First-principles data

Bi2O2Se in R3m, on the lattice of Bi2O2Te | LDA | calculated direct band gap: 1.257 eV
Sn4S2SeTe in Pm, -1.5% biaxial strain in the (001) plane | HSE06@PBE | calculated direct band gap: 1.084 eV
LaRuSi in P4/nmm | r2SCAN | cell volume per atom: 21.6 Å³/atom [lab value: volume = 20.92 Å³/atom (diffraction)]
Ge2SSe in P4/mmm | PET-OMat-S (machine-learned potential) (remark: without LO-TO splitting) | highest-frequency Γ mode without LO–TO splitting: 136 cm⁻¹
Cd5SSe4 in R3m | Stillinger-Weber (force field) | G_VRH: 33.00 GPa | Young's modulus (Voigt–Reuss–Hill average): 82.52 GPa | C11: 101.7 GPa | C12: 33.44 GPa | C13: 29.91 GPa | C33: 105.3 GPa
HfZr2SiO8 in C2/m | PBEsol (remark: without LO-TO splitting) | highest-frequency Γ mode without LO–TO splitting: 809 cm⁻¹
Sr3Bi2O8 in R-3m | PBE0 | calculated band-gap energy: 3.40 eV
Sc3InAl2N6 in Cm, +0.75% biaxial strain in the (001) plane | LDA (remark: doubtful) | reciprocal of the direction-averaged inverse hole effective mass: 0.608 mₑ
Ge-II | RPBE | calculated band-gap energy: 0.00 eV
ZrW3C4 in R-3m | vdW-DF | cell volume per atom: 11.4 Å³/atom
hexagonal WO3 in P6/mmm, at 8 GPa | HSE06@PBE | calculated band-gap energy: 2.26 eV [lab value: WO3 (P6/mmm): band gap = 2.81 eV (nanostructure, UV-vis diffuse reflectance)]
Pb2Ga2Te5 in Cm | r2SCAN+rVV10 (remark: doubtful: it includes the strain energy of another functional's geometry) | formation energy from the elements: -0.27 eV/atom
Mg4Zn3O7 in R-3m, +1.5% uniaxial strain along [1-100] | rigid-ion Morse (force field) | cell volume per atom: 9.4 Å³/atom
NiAs-type MoN in P63/mmc | r2SCAN | average DOS within approximately ±0.2 eV of the Fermi level: 0.838 states/eV per atom
NbZrN2 in P-6m2 | PBEsol | formation energy from the elements: -1.62 eV/atom
GaAl5P3As3 in P3m1 | rev-vdW-DF2 | calculated direct band gap: 1.308 eV
ordered Sn0.25Ge0.25Si0.5O2 in P3m1 | MACE-MPA-0 (machine-learned potential) | formation energy from the elements: -2.15 eV/atom
ordered InGa0.5Al0.5Se3, two-dimensional crystal | HSE06 | electron affinity: 3.91 eV
Ga2SeS in P3m1, -1% uniaxial strain along [11-20] | PBE+D3(BJ) | average lateral strain: 0.243 %
ordered LuIn0.5Ga0.5O3 in R3 | SevenNet-l3i5 (machine-learned potential) | C44: 63.35 GPa | νH: 0.321 | longitudinal acoustic velocity (polycrystalline average): 5.460 km s⁻¹ | transverse acoustic velocity vT in polycrystalline form: 2.806 km s⁻¹ | Debye temperature from elastic constants: 402.1 K
Ta2VC3 in I4/mmm, -0.75% biaxial strain in the (001) plane | LDA | cell volume per atom: 10.0 Å³/atom
KHgBr3 in R-3c | PBE | ρ: 4.678 g/cm^3 | avg. NN distance rNN: 2.941 Å | unit-cell parameter a: 7.943 Å | c: 18.69 Å | avg. NN distance at the Hg site (6 neighbors): 2.851 Å
Ba2ZrPbO6 in P4/mmm | PBE | calculated direct band gap: 0.999 eV
CSi5 in I-4m2 | PBEsol | bulk modulus B0: 114 GPa
Cs6O2ICl in P-6m2 | RPBE (remark: doubtful: it includes the strain energy of another functional's geometry) | formation energy from the elements: -1.20 eV/atom
Pb2Si3 in C2/m | PET-OMat-S (machine-learned potential) | formation energy from the elements: 0.34 eV/atom
TiTaCu6 in Pmm2 | EAM (force field) (remark: doubtful: it relaxed to a cell whose proportions differ from the given one's by over 8%) | lowest optical phonon frequency at Γ (imaginary shown as negative): 90.18 cm⁻¹
Ca2BiNbO6 in Amm2, on the lattice of Sr2BiNbO6 | AM05 | CBM effective mass: 1.11 mₑ
Ge3Sn in P-4m2 | GFN1-xTB (tight binding) | bulk modulus B0: 69 GPa
ordered Sn0.25Ge0.5Si0.25O2 in P2/m, +0.5% biaxial strain in the (001) plane | PBEsol | energy difference ΔE with respect to the unstrained lattice: 0.447 meV atom⁻¹ | ⟨σ∥⟩ (tension positive): 1.726 GPa
SnZnO2 in P4mm | PBE+D3 (remark: doubtful) | CBM effective mass: 0.32 mₑ
BiTaO4 in C2/c | PW91 | relative total energy (Cmmm phase taken as zero): -159.0 meV atom⁻¹